ClO₃PbV (Pnma, orthorhombic) by RPBE (remark: it relaxed far from the starting structure) → unit-cell parameter a 12.217 Å, b-axis lattice constant 5.360 Å, unit cell dimension c 8.435 Å; vs lab value: a = 10.058, b = 5.289, c = 7.187 Å (single crystal, 298 K, single-crystal X-ray diffraction, on the paper's own axes)
Cu3Au-type Pt₃Sc by HSE06+D3 → unit-cell parameter a 3.911 Å; vs lab value: a = 3.958 Å (diffraction)
B2 RuTi (Pm3̄m, cubic) by SCAN → formation energy per atom -0.93 eV atom⁻¹; vs lab value: formation enthalpy -154 kJ/mol, or -0.798 eV per atom (by calorimetry)
cubic spinel CdCr₂O₄ by vdW-DF2 → unit-cell parameter a 8.829 Å; vs lab value: a = 8.584 Å (spinel)
AlO(OH) (Pmn21) by r²SCAN0 → polycrystalline shear modulus G 153 GPa, polycrystalline elastic modulus E 359 GPa, effective isotropic Poisson ratio 0.169, stiffness matrix element C11 462 GPa, stiffness matrix element C12 77.0 GPa, stiffness matrix element C13 111 GPa; vs lab value: shear modulus 145.2 GPa (single crystal, Brillouin scattering)
Fe₅O₁₂Y₃ (Ia3̄d, cubic) by rev-vdW-DF2 → unit-cell parameter a 12.331 Å; vs lab value: a = 12.38 Å (garnet, undoped)
BeTe (F-43m) by DFT-r2SCAN → theoretical smallest valence-to-conduction band separation at the same k-point 4.08 eV; vs lab value: smallest direct gap 4.1 eV (zinc blende, 300 K, optical reflection)
antifluorite Mg₂Sn by SCAN → mean atomic volume 25.3 Å3/atom; vs lab value: volume 25.80 Å³/atom (diffraction)
Sr(NO3)2 (Pa-3) by r²SCAN+rVV10 → stiffness matrix element C33 53.2 GPa, stiffness matrix element C44 22.0 GPa, stiffness matrix element C66 22.0 GPa; vs lab value: C44 14.6 GPa (single crystal, 293 K, ultrasonic)
BaIn₂La₂S₇ (Pbam, orthorhombic) by DFT-r2SCAN → mean atomic volume 25.0 Å3/atom
ClO₃Rb (R3m, rhombohedral) by BLYP (remark: it relaxed far from the starting structure; without LO-TO splitting) → maximum zone-center phonon frequency (no LO-TO splitting) 848 cm⁻¹
rhombohedral I₃Sb (R3̄, rhombohedral) by DFT-PBE → unit-cell parameter a 7.674 Å, unit cell dimension c 23.209 Å; vs lab value: a = 7.485, c = 20.93 Å (trigonal (red), AsI3 type, 298 K, X-ray powder diffraction)
Ni₅Pr (P6/mmm, hexagonal) by RPBE → unit-cell parameter a 5.041 Å, unit cell dimension c 4.010 Å; vs lab value: a = 4.94, c = 3.97 Å (D2d)
Ba₃Se₇Th (Imm2, orthorhombic) by rVV10 → formation energy per atom -1.66 eV atom⁻¹
O₃Pb₂ (P2₁/c, monoclinic) by DFT (LDA) → unit-cell parameter a 7.480 Å, b-axis lattice constant 5.610 Å, unit cell dimension c 7.702 Å, angle β between lattice vectors a and c 112.90 deg
Bi₄GeTe₇ (P3̄m1, trigonal) by DFT-HSE06 → theoretical VBM–CBM gap 1.23 eV; vs lab value: band gap 0.22 eV (0 K)
L12 FeNi3 (Pm-3m) by DFT-PBEsol → bulk modulus K 225 GPa
K₂O₂ (Cmce, orthorhombic) by DFT-HSE06 → theoretical VBM–CBM gap 3.95 eV
AlB2-type B₂Ta (P6/mmm, hexagonal) by r²SCANh → stiffness matrix element C33 488 GPa, stiffness matrix element C44 227 GPa, stiffness matrix element C66 250 GPa
NaP₂S₆Sm (P2₁/c, monoclinic), based on the r2SCAN crystal structure by G₀W₀@r²SCAN (remark: 4f levels left out) → theoretical smallest valence-to-conduction band separation at the same k-point 4.54 eV
chalcopyrite MgP₂Si (I4̄2d, tetragonal) by RPBE → unit-cell parameter a 5.789 Å, unit cell dimension c 10.341 Å; vs lab value: a = 5.718 Å (chalcopyrite, 298 K)
bromargyrite (AgBr) by BLYP → zone-center TO phonon frequency 49.5 cm⁻¹; vs lab value: zone-centre TO phonon 80 cm⁻¹ (infrared reflectivity oscillator fit)
Cs2HgCl4 (Pnma) by vdW-DF3-opt2 → unit-cell parameter a 9.862 Å, b-axis lattice constant 7.435 Å, unit cell dimension c 13.115 Å; vs lab value: a = 9.814, b = 7.602, c = 13.42 Å (295 K, diffraction, on the paper's own axes)
D8₈ Mn₅Si₃ by PBE+D3 → μ_spin(Mn) 2.34 μ_B; vs lab value: ordered moment 2.3 μB (for Mn, the largest of the sites' moments)
As₂Zn (P2₁/c, monoclinic) by DFT-PBE → formation energy per atom -0.16 eV atom⁻¹; vs lab value: formation enthalpy -7.6 kcal/mol (298 K)
F₆Li₂Zr (P3̄1m, trigonal) by optB88-vdW → theoretical VBM–CBM gap 6.78 eV
Pb3Bi2S6 (Cmcm) by revPBE+D3 → mean atomic volume 25.2 Å3/atom; vs lab value: volume 25.89 Å³/atom (diffraction)
CsSbSe₂ (P2₁/c, monoclinic) by DFT-r2SCAN → formation energy per atom -0.84 eV atom⁻¹
stannite-type Cu₂Se₄SnZn by RPBE (remark: without LO-TO splitting) → maximum zone-center phonon frequency (no LO-TO splitting) 206 cm⁻¹; vs lab value: Cu2Se4SnZn (I-4): highest zone-centre phonon 236 cm⁻¹ (powder, Raman)
double perovskite NbO₆Sr₂Yb by B3LYP → μ_spin(Yb) 0.98 μ_B
Cr₂K₃P₃S₁₂ (P2₁/c, monoclinic) by rev-vdW-DF2 (remark: it relaxed far from the starting structure) → mean atomic volume 25.7 Å3/atom; vs lab value: volume 25.68 Å³/atom (diffraction)
Al₆BeO₁₀ (P2₁/c, monoclinic) by rVV10 → theoretical smallest valence-to-conduction band separation at the same k-point 5.07 eV